AuCdSb (110) (F-43m, No. 216), film thickness 11.8 Å
functional: PBE+D3(BJ)
remark: doubtful: it includes the strain energy of another functional's geometry
γ$_{surf}$: 0.80 J/m2

ZrO2 (P42/nmc), (100) surface, 9.0 Å film
functional: PBE
theoretical min. direct gap: 3.082 eV
measured: ZrO2 (tetragonal, P42/nmc): smallest direct gap 5.87 eV (film, nanostructure, 5 nm layers in Al2O3 nanolaminate, Al2O3 absorption subtracted, optical transmission and reflection)

BaSeS (010) (Cc, No. 9), film thickness 4.8 Å
functional: PBEsol
EA: 3.61 eV

ordered AlP$_{0.5}$As$_{0.5}$ (P3m1, No. 156), neutral v$_{\mathrm{Al}}$ center (next to 3 As and 1 P), 36-atom supercell
functional: AM05
net magnetic moment of the simulation cell (spin only): 1.072 μB
max. atomic spin moment m$_s$: 0.184 μB

W$_6$Cr$_7$ (R-3m, No. 166)
functional: PBE
enthalpy of formation: 0.06 eV per atom

Na$_4$HgP$_2$ (R-3m, No. 166), Sn$_{\mathrm{P}}$ center, sublattice concentration 1/8
functional: r2SCAN
energy of substitution: 1.66 eV

TaNbO$_5$ (010) (P2$_1$/m, No. 11), film thickness 7.7 Å
functional: r2SCAN+D3(BJ)-ATM
ionization energy: 6.75 eV

tin monosulfide (SnS) (Pnma, No. 62)
functional: CHGNet 0.3.0 (machine-learned potential)
remark: doubtful: it relaxed to a cell whose proportions differ from the given one's by over 8%
cell volume per atom: 25.7 Å3/atom
measured: volume 24.54 Å³/atom (diffraction)

HfNi$_2$Si$_2$ (I4/mmm, No. 139)
functional: PBE
a: 3.752 Å
c-axis lattice parameter: 9.689 Å
mass density: 8.570 g/cc
average distance from each atom to its closest neighbor: 2.391 Å
shortest nearest-neighbor distance: 2.266 Å

WSSe (R3m, No. 160), nanosheet, 1 monolayer
functional: PBE+D3(BJ)
cleavage energy E$_{cl}$: 0.58 J/m2

TaWMo2S8 (Pmm2), neutral Mo-on-S antisite (next to 2 Mo and 1 W), 24-atom cell, from the pure elements
functional: LDA
remark: doubtful: it includes the strain energy of another functional's geometry
defect formation enthalpy ΔH$_f$: 4.42 eV

SnSi$_2$Ge$_3$ (100) (I-4m2, No. 119), 4.1 Å slab, dangling bonds saturated with H
functional: LDA
remark: doubtful: it includes the strain energy of another functional's geometry
surface energy referenced to the bulk and molecular H$_2$: 0.101 J/m2